DFT results

| Crystal | Space group | Case | Theory | Remark | Result | experiment |
|---|---|---|---|---|---|---|
| Sn₂ZnMgP₄O₁₆ | C2/m | - | HSE06 | - | calculated bandgap 4.79 eV | - |
| GaNbHfC | P-6m2 | - | PBEsol | without LO-TO splitting | top zone-centre optical mode 631 cm-1 | - |
| MgLi3 | Pm-3m | - | r2SCAN | - | volume 20.3 Å^3/atom | - |
| Pt3Al | I4/mcm | - | RPA@PBEsol | doubtful: it includes the strain energy of another functional's geometry | enthalpy of formation -0.72 eV/atom | Pt3Al (P4/mbm): formation enthalpy -280 kJ/mol (quoted from the de Boer 1988 and Pretorius 1991 compilations) |
| Ni₂PtCoMn₂ | P4mm | - | PBEsol | without LO-TO splitting | top zone-centre optical mode 261 cm-1 | - |
| Zr8Pt4Zn3Hg | Immm | -1.5% biaxial strain in the (001) plane | PBEsol | - | volume 18.0 Å^3/atom | - |
| 6H-SiC | - | - | PET-OMAD-S (machine-learned potential) | - | volume 10.3 Å^3/atom | volume 10.36 Å³/atom (6-layer polytype, diffraction) |
| CrCo2PdN | P4/mmm | - | PET-OMat-S (machine-learned potential) | - | bulk elastic modulus 170 GPa | - |
| NbFeAs | P-62m | - | PBEsol+DMFT | not the ground state | largest screened d-shell local moment in the paramagnetic phase 0.618 μ_B; maximum instantaneous local moment of a d shell 1.845 μ_B; quasiparticle mass enhancement 1.729 | - |
| Hf2MnNi2 | Immm | - | PBEsol+DMFT | - | largest screened d-shell local moment in the paramagnetic phase 3.003 μ_B; maximum instantaneous local moment of a d shell 3.279 μ_B | - |
| CBrN | I4mm | - | optB88-vdW | - | volume 24.9 Å^3/atom | - |
| CuLiSe | P6₃/mmc | - | r2SCAN | - | volume 17.0 Å^3/atom | - |
| Rh4Ni3 | Cm | - | r2SCAN | - | a 8.312 Å; lattice constant b 3.675 Å; c-axis length 5.831 Å; theoretical density 11.06 g/cm3; nearest-neighbor distance averaged over all atoms 2.561 Å; lattice angle β of the conventional cell 97.89 ° | - |
| D019 Ir₃Mo | - | -1.5% biaxial strain in the (0001) plane, other dimensions held | r2SCAN | doubtful | E_strain 18.73 meV/atom | - |
| RaSb₂O₆ | P-31m | +3% biaxial strain in the (0001) plane | HSE06 | - | calculated bandgap 3.96 eV | - |
| CSe | Pnma | - | B3LYP | - | calculated bandgap 4.46 eV | - |
| Pt2Zn | P63/mmc | - | PBEsol | - | min. optical phonon freq. at Γ (imag. as negative) -57.03 cm-1 | - |
| Pt₂YGe₂ | P4/nmm | at 6 GPa | HSE06 | - | calculated bandgap 0.00 eV | - |
| NiNbSi | Imma | - | r2SCAN | - | volume 13.0 Å^3/atom | - |
| BeCd₄STe₄ | R3m | - | GW (G0W0@r2SCAN) | - | calculated direct gap Eg,dir 1.390 eV | - |
| Nb₂PbS₆ | P-31m | - | SevenNet-l3i5 (machine-learned potential) | - | c44 10.72 GPa; polycrystalline Poisson's ratio ν (Hill average) 0.329; longitudinal wave speed cL in a polycrystal 3.282 km s⁻¹; S-wave velocity of the polycrystalline material 1.658 km s⁻¹; elastic Debye temperature θD 190.7 K | - |
| Pd₂CoTi₂Si₄ | P-3m1 | - | MACE-MPA-0 (machine-learned potential) | - | volume 15.8 Å^3/atom | - |
| rhombohedral FeLaO₃ | R-3c | - | r2SCAN | - | volume 12.2 Å^3/atom | FeLaO3 (Pnma): volume 12.10 Å³/atom (50 K, diffraction) |
| Yb3Ag2HgGe3 | Cm | - | HSE06 | doubtful: it includes the strain energy of another functional's geometry | ΔE relative to the Amm2 configuration 2.637 meV/atom | - |
| Au₉PdAg₂ | C2/m | - | EAM (force field) | - | GH 32.20 GPa; Hill Young's modulus EH 90.56 GPa; polycrystalline Poisson's ratio ν (Hill average) 0.406; longitudinal wave speed cL in a polycrystal 3.422 km s⁻¹; S-wave velocity of the polycrystalline material 1.361 km s⁻¹; elastic Debye temperature θD 179.7 K | - |
| Zn₃Cd₃S₄Se₂ | C2/m | - | MACE-MPA-0+D3(BJ) (machine-learned potential) | without LO-TO splitting | top zone-centre optical mode 264 cm-1 | - |
| FeIr3 | I4/mmm | - | PBEsol | - | volume 13.4 Å^3/atom | - |
| AlZnZr₂ | P4/mmm | - | SOGGA | - | bulk elastic modulus 113 GPa | - |
| In₂O₆BrCl | R3m | - | HSE06 | - | volume 19.5 Å^3/atom | - |
| SnGa₂GeSb₂Te₈ | Pm | - | HSE06 | - | calculated bandgap 0.00 eV | - |
| SnBr₂ | Pnma | -1.5% uniaxial strain along [001] | LDA | - | E_strain 0.244 meV/atom; uniaxial stress (tension positive) -0.183 GPa | - |
| Mo₆Ta₅Nb | Immm | at 3 GPa | HSE06 | - | calculated bandgap 0.00 eV | - |